compound & symmetry & case & theory & remark & result & measured \\
\hline
Nb2CSe2 & #166 & - & r2SCAN+rVV10 & - & ΔH_f -0.88 eV/atom & - \\
PrCuGa3 & #107 & - & r2SCAN & 4f moments left out & net magnetic moment μ 0.00 μ_B/atom & - \\
Be9Te6Se2Br2 & #115 & - & r2SCAN+rVV10 & - & V/N 21.6 Å^3/atom & - \\
MgZr4C2N3 & #156 & - & r2SCAN & - & V/N 12.8 Å^3/atom & - \\
(001) LaScAu surface & #62 & - & r2SCAN & - & surface energy σ 1.11 J/m2 & - \\
TiN on 2.75 nm HfO2 and 0.4 nm SiO2, cap plane with 2 Y, oxygen plane with 3 vacant, contact plane with 4 vacant & - & - & our DFT code (r2SCAN) & - & gate voltage at threshold 0.291 V; log₁₀ of the leakage current density through the gate stack -6.44 A/cm²; channel carrier density n_s 6.77 10¹²/cm²; WF_eff 4.49 eV & - \\
Ba4Pd11Cd2 & #166 & - & r2SCAN & - & crystal density 8.70 g/cm^3; cohesive energy (E_coh) 3.76 eV/atom; density of states at the Fermi energy 0.355 per eV per atom & - \\
FeOCl-type ZrNBr & - & - & r2SCAN+rVV10 & - & V/N 21.5 Å^3/atom & volume 21.37 Å³/atom (diffraction) \\
CsAu3 & P-62m & - & PBE & - & crystal density 9.11 g/cm^3; cohesive energy (E_coh) 2.72 eV/atom; density of states at the Fermi energy 0.30 per eV per atom & - \\
Ca2SbI & #166 & hydrogen interstitial & r2SCAN, against HSE06's band edges & - & depth of the donor charge transition level from the CBM 0.97 eV; acceptor level above the VBM 0.85 eV; min(E_T − E_V, E_C − E_T) for the deepest defect level 0.85 eV & - \\
LiAc2TaO6 & R-3 & - & r2SCAN & - & ΔH_f -3.38 eV/atom & - \\
ZnTe, doped with 10^20.7 cm⁻³ Ag, grown at 1000 °C with anion share 1 & - & - & VASP (PBEsol with hybrid band edges) & - & log10 of the hole concentration in cm⁻³ 19.52; base-10 logarithm of the compensating charge per cubic centimeter 19.75; log₁₀(solubility/cm⁻³) 20.29; dopant chemical potential relative to saturation 0.0643 eV & - \\
B1 RbCl & - & - & DD-r2SCANH with spin-orbit coupling & - & lowest direct band-to-band transition energy minus band gap in DD-r2SCANH 0.00 eV & - \\
Nb3Ni20B6 & Fm-3m & - & r2SCAN & - & net magnetic moment μ 0.00 μ_B/atom & - \\
(100) MgGa2Se4 surface & #111 & - & r2SCAN+rVV10 & - & ionisation potential from a semi-local functional 7.14 eV; electron affinity at the semilocal level 5.28 eV & - \\
Rb2Pd(NO2)2Cl2 & Cmce & - & HSE06 & - & ΔH_f -0.95 eV/atom & - \\
2H delafossite CuInO2 & - & - & DD-r2SCANH with spin-orbit coupling & - & lowest direct band-to-band transition energy minus band gap in DD-r2SCANH 0.94 eV & - \\
CuMg2O2Cl & #166 & - & r2SCAN & - & net magnetic moment μ 0.00 μ_B/atom & - \\
BaLaPt2Si2 & P21 & - & r2SCAN & - & ΔH_f -1.13 eV/atom & - \\
HfTaAl4 & #186 & - & r2SCAN & - & V/N 16.3 Å^3/atom & - \\
ZnBe2O3 & Cmc21 & - & HSE06 & - & calculated E_g^dir 5.15 eV & - \\
Si:P (45 nm, 1×10²¹ cm⁻³) on Si:B (1×10¹⁸ cm⁻³) annealed 0.0027 s at 1250 °C with interstitial ratio C_I/C_I* = 0.48 & - & - & r2SCAN solubility by mass action in a pair-diffusion simulation & - & active dopant concentration at the surface 31.6 10¹⁹ cm⁻³ & - \\
MgPtSi & #62 & - & r2SCAN & - & crystal density 8.58 g/cm^3; decomposition energy (negative if stable) 5 meV/atom; cohesive energy (E_coh) 4.79 eV/atom; density of states at the Fermi energy 0.28 per eV per atom & - \\
La4C2F5 & #71 & - & r2SCAN+rVV10 & - & V/N 18.3 Å^3/atom & - \\
Ga4Zr2SnO12 & #12 & - & r2SCAN & - & E_b (hydrogenic donor) 33.97 meV; orbit radius of a donor electron in the hydrogenic model 14.9 angstrom; static dielectric constant for point-charge screening 14.1 & - \\
(112) LaPd2GeP surface & #123 & - & learned potential, on a structure that it relaxed and DFT didn't & - & MLIP adsorption energy E_ads of C at the MLIP-relaxed geometry 2.63 eV; CH3 adsorption energy from relaxation with a machine-learned potential 0.33 eV; difference in adsorption energies (C minus CH3) from geometry optimisation with a machine-learned force field 2.30 eV & - \\
Ca3Pd13Sb2 & #65 & hydrogen interstitial & r2SCAN & - & single-atom hydrogen binding energy in the host 0.19 eV & - \\
surface with Cl-Si-O-Si-H dimer units at a strain of −1% & - & - & PBE & - & steric and strain contribution to the energy 0.18 eV per dimer; ionization energy 5.33 eV & - \\
AcPaO4 & #166 & - & r2SCAN+rVV10 & - & net magnetic moment μ 0.00 μ_B/atom & - \\
(100) K2Pd6Sb surface & #12 & - & r2SCAN & - & surface energy σ 0.73 J/m2 & - \\
Tl2CdCl4 & #11 & - & HSE06 & - & calculated band gap E_g 4.43 eV & - \\
CuTa2PS2 & #186 & - & LDA & - & net magnetic moment μ 0.00 μ_B/atom & - \\